First-principles data

We ran PBE on Fe2CuNi5 in #47 and found that its total magnetic moment per atom is 1.11 μ_B/atom.

In the lab, CrMnO4 (Cmcm) shows a volume of 12.84 Å³/atom (298 K, diffraction). We ran PBEsol on CrMnO4 in Cmmm and found that its volume is 9.2 A^3/atom.

We ran optB88-vdW on Hf3Ta2WN6 in P-6 (+3.6% uniaxial strain along [1-100]) and found that its electronic DOS in a window of about ±0.4 eV centered on the Fermi energy is 0.237 states/eV per atom.

In the lab, unstrained ZnO (hexagonal, P63mc) shows a band gap of 3.3 eV. When rock-salt zinc oxide in #225 ((110) in-plane biaxial strain of -1%) is calculated with HSE06@PBE, the computed minimum vertical band gap is 3.397 eV.

We ran HSE06@PBE on InGaAlN3 in P3m1 (-2.25% biaxial strain in the (0001) plane, other dimensions held) and found that its computed VBM–CBM gap is 1.87 eV.

We ran GFN1-xTB (tight binding) on PtNi3Si4 in Cmc21 (-1.6% uniaxial strain along [010]) (remark: doubtful: it relaxed to a cell whose proportions differ from the given one's by over 8%) and found that its volume is 14.6 A^3/atom.

When IrCo in #194 ((0001) in-plane biaxial strain of +1.2%) is calculated with PBE (remark: not the ground state), the unit-cell edge length a is 2.700 Å, the unit cell dimension c is 8.341 Å, the D_calc is 15.84 g/cm3, the mean nearest-neighbour distance is 2.603 Å, the minimum first-shell distance around Ir is 2.603 Å and the d_max from Ir to its first coordination shell is 2.700 Å.

When Mn2ZrTiO6 in R3 (+0.75% biaxial strain in the (0001) plane) is calculated with revPBE (remark: doubtful: it includes the strain energy of another functional's geometry), the strain energy is -9.053 meV/atom.

When ordered PbHf0.5Ti0.5O3 in #225 is calculated with PBEsol, the unit-cell edge length a is 8.022 Å, the D_calc is 9.479 g/cm3 and the mean nearest-neighbour distance is 2.141 Å.

We ran PBEsol on a nanosheet of CdCoBr4 (both in-plane lattice constants changed by +2%) and found that its total magnetic moment per atom is 0.50 μ_B/atom.

When Li2AgBi in P4/mmm (P4/mmm order with 67% unlike pairs) is calculated with LDA, the D_calc is 7.683 g/cm3 and the mean nearest-neighbour distance is 2.927 Å.

We ran PBE on Hf8C5 in #166 and found that its D_calc is 12.41 g/cm3, its mean nearest-neighbour distance is 2.275 Å, its unit-cell edge length a is 6.564 Å, its unit cell dimension c is 16.01 Å and its average distance from the Hf site to the atoms in its nearest-neighbour shell is 2.288 Å.

When ordered Si0.5Ge0.5 in #166 is calculated with Tersoff (force field), the volume is 21.3 A^3/atom.

When TiP-type zirconium monoarsenide in #194 is calculated with revPBE, the ΔHf is -1.15 eV atom⁻¹.

We ran HSE06@PBE on Cs2ZrBr3I3 in #160 (biaxially strained by +3% in the (0001) plane, cell otherwise fixed) and found that its computed minimum vertical band gap is 3.425 eV.

When Ta8C5 in R-3m (+3% uniaxial strain along [0001], other dimensions held) is calculated with PBE, the mean nearest-neighbour distance is 2.207 Å, the minimum first-shell distance around C is 2.203 Å and the d_max from C to its first coordination shell is 2.232 Å.

When C40 vanadium disilicide ((0001) in-plane biaxial strain of +2%) is calculated with PBEsol, the electronic DOS in a window of about ±0.2 eV centered on the Fermi energy is 0.565 states/eV per atom, the strain energy is 12.49 meV/atom and the average in-plane stress (tensile positive) is 7.813 GPa.

We ran PBE+U on Sr3Os2MnO9 in #63 and found that its unit-cell edge length a is 5.756 Å, its b-axis lattice constant is 9.951 Å and its unit cell dimension c is 14.07 Å.

When HfSnS2Se2 in #156 ((0001) in-plane biaxial strain of -3%) is calculated with r²SCAN+rVV10, the volume is 23.2 A^3/atom.

We ran HSE06 on BiSb3Se3Te3 in #160 ((001) in-plane biaxial strain of +1.6%) (remark: doubtful: the step to a band edge, which was taken from another method's bands, may not hold here) and found that its computed minimum vertical band gap is 0.214 eV.

As measured, unstrained Zn3P2 (tetragonal, P42/nmc) has a band gap of 1.5 eV (direct). We ran rSCAN on alpha-zinc phosphide ((001) in-plane biaxial strain of +2%) and found that its computed VBM–CBM gap is 0.44 eV.

We ran LDA on TaMoCo4Ni2 in Amm2 (+0.8% biaxial strain in the (010) plane) and found that its total magnetic moment per atom is 0.08 μ_B/atom.

We ran PBE on ordered CdIn1.5Al0.5O4 in #166 and found that its computed VBM–CBM gap is 1.25 eV.

We ran HSEsol on ordered MoS0.5Se0.25Te1.25 in #156 and found that its computed minimum vertical band gap is 0.183 eV.